{"compound": "Pb3HgMgTe5", "space_group": "R3m, no. 160", "system": "[0001] axis strained uniaxially by +1.6%", "method": "PBE", "cell volume per atom [A^3/atom]": 32.6}
{"compound": "α-CaF2", "method": "PET-OMat-S+D3(BJ) (machine-learned potential)", "cell volume per atom [A^3/atom]": 13.7, "experiment": "volume 13.50 Å³/atom (100 K, diffraction)"}
{"compound": "BaAu2Se4", "space_group": "I41/a, no. 88", "method": "MACE-MPA-0 (machine-learned potential)", "remark": "doubtful: it relaxed to a cell whose proportions differ from the given one's by over 8%", "cell volume per atom [A^3/atom]": 29.5}
{"compound": "Fe7PtPd6", "space_group": "P4/mmm, no. 123", "system": "(001) biaxial strain, ε = +0.75%", "method": "EAM (force field)", "cell volume per atom [A^3/atom]": 13.3}
{"compound": "SnGeS2", "space_group": "Cm, no. 8", "method": "PET-OMat-S (machine-learned potential)", "cell volume per atom [A^3/atom]": 23.4}
{"compound": "LuOH", "space_group": "Fddd, no. 70", "system": "at 9 gigapascals", "method": "r²SCAN", "cell volume per atom [A^3/atom]": 12.2}
{"compound": "CrN", "space_group": "P-6m2, no. 187", "method": "SevenNet-l3i5 (machine-learned potential)", "cell volume per atom [A^3/atom]": 8.1, "experiment": "CrN (Fm-3m): volume 8.92 Å³/atom (diffraction)"}
{"compound": "CoPdSi2", "space_group": "P21", "system": "-4.5% biaxial strain in the (001) plane", "method": "PBEsol", "cell volume per atom [A^3/atom]": 12.0}
{"compound": "Cs2Cu2TiSe4", "space_group": "P42/mcm, no. 132", "system": "at 1.5 gigapascals", "method": "PBEsol", "cell volume per atom [A^3/atom]": 25.3, "experiment": "Cs2Cu2TiSe4 (P42/mcm) at ambient pressure: volume 27.08 Å³/atom (153 K, diffraction)"}
{"compound": "α-quartz SiO2", "method": "revPBE", "cell volume per atom [A^3/atom]": 13.8, "experiment": "volume 12.56 Å³/atom (diffraction)"}
{"compound": "Mo3WS8", "space_group": "Imm2, no. 44", "system": "[100] axis strained uniaxially by +0.5%", "method": "GFN1-xTB (tight binding)", "remark": "doubtful: it relaxed to a cell whose proportions differ from the given one's by over 8%", "cell volume per atom [A^3/atom]": 17.6}
{"compound": "In5N2As3", "space_group": "C2, no. 5", "system": "(001) biaxial strain, ε = -1%", "method": "LDA", "cell volume per atom [A^3/atom]": 21.6}
{"compound": "Si2CGe", "space_group": "R3m, no. 160", "method": "PBEsol", "cell volume per atom [A^3/atom]": 15.7}
{"compound": "10H-ZnS", "method": "Stillinger-Weber (force field)", "cell volume per atom [A^3/atom]": 19.7, "experiment": "volume 19.76 Å³/atom (10-layer polytype, diffraction)"}
{"compound": "GaAl3N4", "space_group": "Cm, no. 8", "method": "PBE", "cell volume per atom [A^3/atom]": 10.9}
{"compound": "RuCoZnSi", "space_group": "F-43m, no. 216", "system": "at 6 gigapascals", "method": "PET-OMat-S (machine-learned potential)", "cell volume per atom [A^3/atom]": 12.3}
{"compound": "Al", "space_group": "Fm-3m", "method": "PBE", "cell volume per atom [A^3/atom]": 16.4, "experiment": "volume 16.41 Å³/atom (diffraction)"}
{"compound": "CuSbS2", "space_group": "C2/c", "method": "PBE", "cell volume per atom [A^3/atom]": 21.9, "experiment": "CuSbS2 (Pnma): volume 20.70 Å³/atom (diffraction)"}
{"compound": "hexagonal CdS", "method": "PBE+D3(BJ)", "cell volume per atom [A^3/atom]": 25.3, "experiment": "volume 25.12 Å³/atom (diffraction)"}
{"compound": "Na6GeTe", "space_group": "P-6m2, no. 187", "method": "PBE", "cell volume per atom [A^3/atom]": 29.7}
{"compound": "InAlGa2S6", "space_group": "Cm", "method": "PBEsol", "cell volume per atom [A^3/atom]": 19.9}
{"compound": "WMoO6", "space_group": "Cmm2, no. 35", "system": "optimized from Cmm2 structure 1", "method": "PET-OMAD-S (machine-learned potential)", "cell volume per atom [A^3/atom]": 14.0}
{"compound": "Li16Ta2As8O", "space_group": "R-3", "method": "MACE-MPA-0 (machine-learned potential)", "cell volume per atom [A^3/atom]": 17.5}
{"compound": "ZnSiO3", "space_group": "Imm2, no. 44", "system": "[100] axis strained uniaxially by -1.2%", "method": "SevenNet-l3i5+D3(BJ) (machine-learned potential)", "cell volume per atom [A^3/atom]": 8.8, "experiment": "unstrained ZnSiO3 (C2/c): volume 11.05 Å³/atom (diffraction)"}